With HSE06@PBE, we obtain for Ge4SSe3 in Pm (-2.4% biaxial strain in the (001) plane, other dimensions held) a computed min. direct gap of 1.181 eV.
Calculations on SiGe in Imm2 with GGA-PBEsol yield an E_f of 0.02 eV atom⁻¹.
Calculations on a 2D form of HfTiSe4 (uniaxially strained by +4% along a shortest lattice vector, transverse dimensions unchanged) with GGA-PBE yield an E(ε) − E(0) of 10.41 meV per atom and a uniaxial membrane stress (negative in compression) of 2.287 N/m.
Calculations on Hf4PtZn in C2/m, monoclinic with DFT-LDA (remark: doubtful: it includes the strain energy of another functional's geometry) yield an E_f of -0.47 eV atom⁻¹.
Measurements on LaS (Fm-3m) find a volume of 25.08 Å³/atom (diffraction). With r²SCAN, we obtain for rock-salt LaS in Fm-3m a mean atomic volume of 25.5 A^3/atom.
Calculations on NbWS4 in Cm, monoclinic with LDA (VWN) yield an electronic DOS in a window of about ±0.2 eV centered on the Fermi energy of 0.459 states/eV per atom.
Calculations on Sr2Br3I in P-6m2 (+2.25% biaxial strain in the (10-10) plane) with GGA-PBEsol yield a directionally averaged hole effective mass (harmonic mean) of 2.530 m_0.
Calculations on Mg6SeTe5 in Cm, monoclinic with PBE+D3 yield a computed min. direct gap of 2.288 eV.
In the lab, unstrained H2PbAlO2F3 (P-1) shows a volume of 11.03 Å³/atom (diffraction). With GGA-PBE, we obtain for artroeite (H2PbAlO2F3) (+1.2% biaxial strain parallel to (001)) a mean atomic volume of 11.7 A^3/atom.
With r2SCAN+D3(BJ), we obtain for CeOTe in F-43m, cubic (remark: without LO-TO splitting) a maximum zone-center phonon frequency (no LO-TO splitting) of 188 cm⁻¹.
With PET-OMAD-S (machine-learned potential), we obtain for Y2Sc4AlN7 in Imm2, orthorhombic a lowest Γ-point phonon frequency excluding acoustic modes (imaginary reported as negative) of -215.2 cm⁻¹.
Calculations on Pb2ZrTiO6 in P4/mmm with GGA-PBE yield a theoretical density of 7.905 g/cm³, a mean nearest-neighbour distance of 2.162 angstrom, a lattice parameter along the a axis of 4.101 angstrom, a unit-cell edge length c of 8.111 angstrom and a ⟨d_NN⟩ (Zr site, 6-fold coordination) of 2.079 angstrom.
With PBE+D3(BJ), we obtain for W4Se5Te3 in P3m1 a mean atomic volume of 21.4 A^3/atom.
Calculations on GeSc2Se2Te2 in I-4m2, tetragonal (-3.6% biaxial strain parallel to (001)) with PET-OMat-S (machine-learned potential) yield a mean atomic volume of 24.9 A^3/atom.
Calculations on TiAuCu2 in P4/mmm, tetragonal with GGA-PBEsol yield a mean atomic volume of 14.0 A^3/atom.
Calculations on SnGeSSe3 in P3m1, trigonal (uniaxial [1-100] strain of +1%) with HSE yield a computed min. direct gap of 1.149 eV.
Calculations on Al2S2Se in P-3m1, trigonal with r2SCAN+rVV10 (remark: doubtful: it includes the strain energy of another functional's geometry) yield an E_f of -1.00 eV atom⁻¹.
With r²SCAN, we obtain for In2PAs in Cm, monoclinic a mean atomic volume of 27.1 A^3/atom.
When CaMoO4 (I41/a) is measured, the volume is 12.99 Å³/atom (298 K, diffraction). With GGA-PBE, we obtain for scheelite-type calcium molybdenum oxide in I41/a, tetragonal a mean atomic volume of 13.5 A^3/atom.
Calculations on GaAlP2 in P3m1, trigonal with revPBE yield a mean atomic volume of 21.2 A^3/atom.
With GGA-PBEsol, we obtain for SrCoNO2 in P4/mmm, tetragonal (uniaxial [110] strain of +1.6%) a lattice parameter along the a axis of 4.019 angstrom, a unit-cell edge length c of 3.428 angstrom, a theoretical density of 5.777 g/cm³, a mean nearest-neighbour distance of 2.018 angstrom, a shortest Co–neighbor distance in the first coordination shell of 1.714 angstrom and a first-shell Co bond distance (max.) of 1.714 angstrom.
With MS2, we obtain for tin(IV) oxide in C2221, orthorhombic (remark: doubtful) a directionally averaged hole effective mass (harmonic mean) of 6.665 m_0.
With WC, we obtain for In5P2As3 in Imm2 an E_f of -0.21 eV atom⁻¹.
Calculations on CoNiGeSi in Pmc21, orthorhombic (-2.25% biaxial strain parallel to (100)) with GGA-PBE yield an electronic DOS in a window of about ±0.2 eV centered on the Fermi energy of 0.296 states/eV per atom, an E(ε) − E(0) of 3.857 meV per atom and a mean biaxial stress (tension positive) of -2.416 GPa.